Fe3Se4 (C2/m) (-1% uniaxial strain along [100]) was studied in PET-OMat-S (machine-learned potential), where its V/N equals 16 Å³ per atom. When unstrained Fe3Se4 (C2/m) is measured, the volume is 17.70 Å³/atom (diffraction).
Mo₅Ni₆Al (Immm) was studied in MACE-MPA-0 (machine-learned potential), where its V/N equals 13 Å³ per atom.
Nb₂NiBi (P2₁/m) ((010) plane strained biaxially by +0.5%) was studied in r2SCAN+SOC, where its V/N equals 18 Å³ per atom.
HfZr₂Pt₄Ge₄ (Immm) (at 8 gigapascals) was studied in r2SCAN+rVV10, where its V/N equals 16 Å³ per atom.
CoPt₃ (P4/nmm) was studied in DFT-PBEsol, where its V/N equals 14 Å³ per atom. As measured, CoPt3 (Pm-3m) has a volume of 14.06 Å³/atom (diffraction).
Within DFT-r2SCAN, Cu₆SnWSe₈ (F-43m) is found to have a V/N of 23 Å³ per atom.
Within vdW-DF2, Sc5PdGe4 (P4/mmm) is found to have a V/N of 20 Å³ per atom.
MgAg₂MnO₄ (P2/m) ((001) plane strained biaxially by -1.5%) was studied in MACE-MPA-0 (machine-learned potential), where its V/N equals 12 Å³ per atom.